Computed values

Crystal & Space group & Case & Theory & Remark & Result & experimental value \\
\hline
monoclinic TiWCo$_{3}$ & Cc & - & hybrid DFT (HSE06) & - & density of states within about 0.2 eV of the Fermi level 0.549 states/eV per atom & - \\
SnGe7 & P-4m2 & - & GFN1-xTB (tight binding) & - & volume 25.2 Å³/atom & - \\
rhombohedral SrAu$_{3}$ & R$\bar{3}$m & - & DFT (r2SCAN) & - & density of states within about 0.2 eV of the Fermi level 0.277 states/eV per atom; mean Fermi velocity 8.177 10⁵ m/s & - \\
M-type LuTaO4 & C2/c & -1% biaxial strain in the (001) plane & hybrid DFT (HSE06) & - & lattice constant a 6.853 Å; lattice constant b 10.77 Å; lattice constant c 5.031 Å; density 9.835 g/cm³; mean distance to the nearest neighbour 1.955 Å; shortest distance from O to its first shell of neighbours 1.859 Å & unstrained LuTaO4 (phase not stated): density = 9.75 g/cm³ \\
triclinic C$_{9}$H$_{9}$NO$_{2}$ & P$\bar{1}$ & - & rVV10 & - & calculated smallest direct gap 2.754 eV & - \\
α-Bi2O3 & P21/c & -2% uniaxial strain along [100] & SevenNet-l3i5 (machine-learned potential) & - & volume 17.0 Å³/atom & unstrained Bi2O3 (P21/c): volume = 16.47 Å³/atom (diffraction) \\
HgMg7S6Se2 & P3m1 & - & DFT (r2SCAN) & - & volume 23.9 Å³/atom & - \\
tetragonal LuFe$_{2}$CoC & P4/mmm & - & SevenNet-l3i5 (machine-learned potential) & doubtful: the cell is unstable against strain in DFT & bulk modulus 212 GPa & - \\
triclinic C$_{51}$H$_{33}$Cl$_{3}$O$_{4}$S$_{4}$ & P1 & at 2 GPa & r²SCAN+D3(BJ) & doubtful: the cell isn't fully relaxed & volume 9.6 Å³/atom & C51H33Cl3O4S4 (P1) at ambient pressure: volume = 11.00 Å³/atom (150 K, diffraction) \\
orthorhombic MgVO$_{3}$ & Cmcm & -3% biaxial strain in the (010) plane, other dimensions held & LDA+U & - & hole mass (harmonic mean over directions) 6.820 m_e; largest spin moment on one atom 1.033 μB & - \\
tetragonal HgInGa$_{4}$Te$_{8}$ & P$\bar{4}$2m & - & PET-MAD-S 1.6 (machine-learned potential) & - & shear modulus (Hill average) 16.37 GPa; Young's modulus (Hill average) 41.40 GPa; elastic constant C11 45.63 GPa; elastic constant C12 28.02 GPa; elastic constant C13 19.42 GPa; elastic constant C33 40.66 GPa & - \\
Heusler NbRu$_{2}$Al & - & - & BLYP & - & volume 15.4 Å³/atom & volume = 14.43 Å³/atom (diffraction) \\